tetragonal CoAu2Ga6 [I4/mmm, #139] | DFT-r2SCAN | volume per atom 17.3 Å³/atom
pavonite (AgBi3S5) | DFT (LDA) | volume per atom 23.2 Å³/atom; vs expt.: volume 24.46 Å³/atom (diffraction)
Ti3NTe [Cmcm] | DFT-r2SCAN | volume per atom 15.0 Å³/atom
trigonal FeInIrO6 [P3, #143] | r2SCAN+U | volume per atom 11.3 Å³/atom
orthorhombic Rb2Mn3S4 [Fmmm, #69] | DFT-r2SCAN | volume per atom 25.9 Å³/atom
monoclinic Y2HfTaN5 [Cm, #8] | DFT-PBEsol | volume per atom 13.6 Å³/atom
tetragonal MnAlAs2 [I-42d, #122] | DFT-r2SCAN | volume per atom 23.2 Å³/atom
tetragonal Th2Pd2Sn [P4/mbm, #127] | DFT-r2SCAN | volume per atom 24.0 Å³/atom
orthorhombic ScAl [Cmcm, #63] | DFT-PBE | volume per atom 20.2 Å³/atom
NaI [F-43m] | DFT-HSE06 | volume per atom 45.4 Å³/atom; vs expt.: NaI (Fm-3m): volume 33.90 Å³/atom (diffraction)
orthorhombic Cs2Mg2FeTe4 [Ibam, #72] | DFT-PBE | volume per atom 37.6 Å³/atom
FeBe4Al [F-43m], no spin | DFT-r2SCAN | volume per atom 8.8 Å³/atom
tetragonal Hf2Rh2BiAs [P-4m2, #115] | DFT-r2SCAN | volume per atom 20.0 Å³/atom
Pb2(SeO4)F2 [C2/c] | DFT-r2SCAN | volume per atom 15.2 Å³/atom
orthorhombic KNb2(CN)6 [Amm2, #38] | DFT-r2SCAN | volume per atom 24.6 Å³/atom
orthorhombic SbSeI [Pnma, #62] | r2SCAN+D4 | volume per atom 32.5 Å³/atom; vs expt.: volume 31.15 Å³/atom (diffraction)
Rb2FeCl4 [Fmmm] | r2SCAN+U+rVV10 | volume per atom 28.0 Å³/atom
rhombohedral Zn3Al2Te6 [R3, #146] | HSEsol | volume per atom 29.5 Å³/atom
orthorhombic YPdSi [Pmmn, #59] | DFT-r2SCAN | volume per atom 18.7 Å³/atom
hexagonal YPd2Al3 [P6/mmm, #191] | DFT-r2SCAN | volume per atom 17.4 Å³/atom
tetragonal ordered Cd0.5Zn0.5S [P-4m2, #115] | r2SCAN+rVV10 | volume per atom 22.0 Å³/atom
CsTlCr2Cl6 [Cc] | r2SCAN+U+rVV10 | volume per atom 25.7 Å³/atom
CsMnTe2 [I-42d] | DFT-PBE | volume per atom 39.9 Å³/atom
cubic Na3SbTe4 [P-43m, #215] | r2SCAN+rVV10 | volume per atom 53.6 Å³/atom